First-principles data

Formula; Symmetry; Functional; Result; experiment
Eu3Ir4Ge4; I-43m; r2SCAN; unsigned on-site spin magnetic moment (Eu, w/ SOC) 6.71 Bohr magnetons; -
MoRhPt2; Pmm2; r2SCAN; "avg. Bader charge (Mo) 1.02 e; avg. Bader charge (Rh) -0.19 e; avg. Bader charge (Pt) -0.41 e"; -
TiPtP; P-62m; r2SCAN; "unsigned on-site spin magnetic moment (Ti, w/ SOC) 0.17 Bohr magnetons; total spin moment (SOC included) 0.23 μB per formula unit"; -
MgTe; I4/m; r2SCAN+rVV10; "avg. Bader charge (Mg) 1.61 e; avg. Bader charge (Te) -1.61 e"; -
K2UGeTe4; P2/m; r2SCAN+rVV10 shifted to the HSE06 gap; "index of refraction at 589 nm almost perpendicular to the ab-plane 2.73; refractive index n at 4° from [100] (λ = 589 nm) 3.48; refractive index nb at 589 nm 3.76"; -
TiPt5Si; P4/mmm; r2SCAN; "R(450 nm) 66 %; R(550 nm) 58 %; R(633 nm) 57 %; R(650 nm) 57 %"; -
Hf2Fe2Ge2C; C2/m; r2SCAN; ΔHf -0.4 eV/atom; -
YCrO4; I4_122; r2SCAN+U; mean atomic volume 13 Å^3/atom; YCrO4 (I41/amd): volume 13.17 Å³/atom (diffraction)
Tl5MnCl8; Cmmm; r2SCAN+U+rVV10; "m*_DOS (electrons) 10 m_0; effective density of states in the conduction band at 300 K 8.5e+20 per cm³; energy offset of the next same-spin conduction band 2.57 eV; effective mass (holes) 0.80 m_0; mh* (DOS) 1.6 m_0; valence-band effective DOS at 300 K 5.3e+19 per cm³"; -
C2H10O3S; P2_1/c; r2SCAN+rVV10 shifted to the HSE06 gap; "long-wavelength index of refraction 1.55; optical dielectric constant 2.41; 589 nm refractive index 1.57; long-wavelength refractive-index anisotropy 0.045; double refraction for 589 nm light 0.048; Abbe coefficient 59"; -
K4NiP2S8; P-1; HSE06; calculated energy band gap 3.0 eV; -
AgNiF6; R-3; r2SCAN+U; silver site moment 0.74 Bohr magnetons; -